With DFT (PBEsol), we obtain for a (100)-oriented surface of tetragonal K3OBr (space group P4/mbm, tetragonal) (14.5 Å thick film) a surface formation energy of 0.26 J/m². Calculations on a free-standing 2D crystal of monoclinic MnCoO4 (manganese cobalt oxide) (space group C2/m, monoclinic) (3-layer-thick film) with MGGAC yield a highest spin moment of any atom of 2.901 Bohr magnetons. With r²SCAN-L, we obtain for trigonal ordered Cs0.5Na0.5CdSb (space group P-3m1, trigonal) a density of states N(E) averaged over approximately EF ± 0.2 eV of 0.057 states/eV per atom. Calculations on rhombohedral Ga4BAs4Sb (space group R3m, rhombohedral) with r2SCAN meta-GGA yield a V/N of 22.1 Å³/atom. With r2SCAN meta-GGA, we obtain for neutral antisite tantalum on the molybdenum sublattice (next to 8 Mo) in tetragonal Ta3Mo5 intermetallic (space group P4/mmm, tetragonal) (32-atom supercell, Ta-rich conditions) a formation energy of -0.48 eV. With HSE06 hybrid DFT, we obtain for a (100)-oriented surface of orthorhombic Pt4CuAl3 intermetallic (space group Fmmm, orthorhombic) (9.9 Å thick film) a WF of 4.92 eV. With SevenNet-l3i5+D3(BJ) (machine-learned potential), we obtain for a neutral vacant selenium site (site 1 of 2) in monoclinic Zn6SSe2Te3 (space group Pm, monoclinic) (24-atom cell, μi = μi(pure element)) a formation energy of 3.50 eV. Calculations on orthorhombic ZrNb2VN4 (zirconium niobium vanadium nitride) (space group Imm2, orthorhombic) with DFT (PBEsol) yield a density of states N(E) averaged over approximately EF ± 0.2 eV of 0.418 states/eV per atom, a Voigt–Reuss–Hill shear modulus of 186.0 GPa, an E_Hill of 465.5 GPa, a VRH Poisson's ratio of 0.251, a polycrystalline longitudinal elastic wave velocity vl of 8.495 km s⁻¹ and a transverse elastic wave velocity in the polycrystal of 4.896 km s⁻¹. With DFT (PBEsol), we obtain for trigonal BaFeTeO6 (space group P312, trigonal) a highest spin moment of any atom of 1.629 Bohr magnetons. With HSE06 hybrid DFT, we obtain for orthorhombic CsMg2Hg2As3 (cesium magnesium mercury arsenide) (space group Pmmm, orthorhombic) a V/N of 27.6 Å³/atom. Calculations on the (100) surface of Co3Pd (space group I4/mmm) (3.6 Å film) with r²SCAN+rVV10 yield a surface formation energy of 2.40 J/m². With r²SCAN0, we obtain for a substitutional oxygen impurity at the chlorine site in orthorhombic CdSnSCl2 (space group Cmcm, orthorhombic) (1-in-12 replacement) a theoretical E_gap (HOMO-LUMO) of 2.287 eV, a total spin magnetic moment of the cell of 1 Bohr magnetons and a highest spin moment of any atom of 0.334 Bohr magnetons. Calculations on neutral antisite gold on the copper sublattice (13-fold site) in tetragonal Au4Cu3 intermetallic (space group I4/mmm, tetragonal) (35-atom supercell, Cu-rich conditions) with HSE06 hybrid DFT (remark: doubtful: it includes the strain energy of another functional's geometry) yield a formation energy of 0.27 eV. Calculations on ScNiSn (space group F-43m) with r2SCAN meta-GGA yield a V/N of 19.3 Å³/atom. Experiment gives ScNiSn (Pnma) a volume of 18.03 Å³/atom (diffraction). With optB88-vdW, we obtain for a substitutional bismuth impurity at the lanthanum site in a sheet of LaFI2 (1-in-9 replacement) a conduction band minimum below the vacuum level of 3.93 eV. Calculations on Sr2YSbO6 (space group P21/c) with HSE06 hybrid DFT yield a theoretical smallest direct gap of 5.916 eV. With RS-DDH, we obtain for 6H-carborundum (space group P6_3mc, hexagonal) a theoretical widest band gap in the vicinity of the Fermi level of 3.029 eV and a theoretical E_gap (HOMO-LUMO) of 3.029 eV. Measurements on it find a band gap of 3.02 eV (6H). With r²SCAN+SOC, we obtain for a (100)-oriented surface of monoclinic Pd5Au2Zn2 intermetallic (space group C2/m, monoclinic) (11.2 Å thick film) a surface formation energy of 1.52 J/m². With PET-OMat-S (machine-learned potential), we obtain for tetragonal Pt4AuCu intermetallic (space group P4/mmm, tetragonal) a second-order elastic constant C44 of 55.95 GPa, a VRH Poisson's ratio of 0.385, a polycrystalline longitudinal elastic wave velocity vl of 3.773 km s⁻¹, a transverse elastic wave velocity in the polycrystal of 1.631 km s⁻¹ and a Debye temperature derived from elastic moduli of 220.7 K. With r2SCAN meta-GGA, we obtain for a substitutional silicon impurity at the aluminum site (3-fold site) in monoclinic PdAl3 intermetallic (space group P2_1/m, monoclinic) (1-in-36 replacement) a density of states N(E) averaged over approximately EF ± 0.4 eV of 0.259 states/eV per atom. Calculations on the (010) surface of Rb2Au2SeTe (space group Amm2) (3.5 Å film) with DFT-LDA (remark: doubtful: the cells may differ in a second way, such as a distortion that only some of them made, so their differences needn't come from the stated change) yield a theoretical smallest direct gap of 1.151 eV. Calculations on neutral antisite aluminum on the nickel sublattice in cubic NiAl12 intermetallic (space group Im-3, cubic) (52-atom supercell, Ni-rich conditions) with r2SCAN meta-GGA yield a formation energy of 1.65 eV. With r²SCAN+SOC, we obtain for neutral helium in an interstitial position in trigonal KLiHgF6 (potassium lithium mercury fluoride) (space group P312, trigonal) (27-atom cell, μi = μi(pure element)) a formation energy of 0.12 eV. Calculations on the (010) surface of InGa3P2As2 (space group Cm) (8.0 Å film) with DFT (PBEsol) yield a theoretical smallest direct gap of 1.445 eV.